| Compound | Space group | Method | Remark | Result | measured |
|---|---|---|---|---|---|
| orthorhombic FeNbB | Cmcm | the RPA on the volume (on r2SCAN's orbitals) | - | volume in the random-phase approximation 11.61 Å³/atom | FeNbB (P-62m): volume = 11.22 Å³/atom (diffraction) |
| orthorhombic Cu₂RbBr₃ | Cmcm | GW (G0W0 from HSE06) | - | computed band gap 3.74 eV | - |
| hexagonal Ti₆ZnN₄ | P6₃/mmc | r²SCAN | - | ΔEf -1.52 eV/atom | - |
| Na3PaF8 | I4/mmm | r²SCAN | - | total magnetic moment per atom 0.00 μB per atom | - |
| tetragonal Ni₉Cr₂Ti | P4/mmm | GGA-PBEsol | - | bulk modulus B0 222 GPa | - |
| orthorhombic SnSrS₃ | Pnma | r2SCAN+rVV10 | - | bulk modulus B0 60 GPa | - |
| rhombohedral InSc₂S | R-3m | r²SCAN | - | computed band gap 0.00 eV | - |
| tetragonal Fe₄NaB₄ | P4₂/n | r²SCAN | - | bulk modulus B0 140 GPa | - |
| tetragonal Cd₃AuSc₄ | P4/mmm | r²SCAN | - | total magnetic moment per atom 0.00 μB per atom | - |
| tetragonal ZnSO₄ | I-4 | r2SCAN, Reuss's bound at 300 K | - | r2SCAN-calculated K_Reuss at room temperature 17.6 GPa | - |
| orthorhombic AlLi₅H₈ | Cmmm | r²SCAN | - | theoretical density 0.91 g cm⁻³; ΔE vs. competing phases 12 meV/atom; cohesive energy (E_coh) 2.52 eV/atom | - |
| tetragonal Ca₄SbAsO | I4mm | r2SCAN+rVV10 | - | ΔEf -1.93 eV/atom | - |
| Hf3GaC | Cmcm | r²SCAN | - | theoretical density 12.09 g cm⁻³; ΔE vs. competing phases -32 meV/atom; cohesive energy (E_coh) 6.68 eV/atom; DOS(EF) 0.47 per eV per atom | - |
| rhombohedral Mn₃Ge₂ | R-3m | r²SCAN | - | modulus of rigidity (G) 70 GPa; elastic modulus (E) 159 GPa | - |
| tetragonal SnNa₄S₄ | P-42₁c | r²SCAN | - | theoretical density 2.64 g cm⁻³; ΔE vs. competing phases -32 meV/atom; cohesive energy (E_coh) 3.30 eV/atom | density = 2.637 g/cm³ (tetragonal, calculated from X-ray cell) |
| cubic TlLa₃ | Pm-3m | r²SCAN | the magnetic order is undecided | total magnetic moment per atom 0.27 μB per atom | - |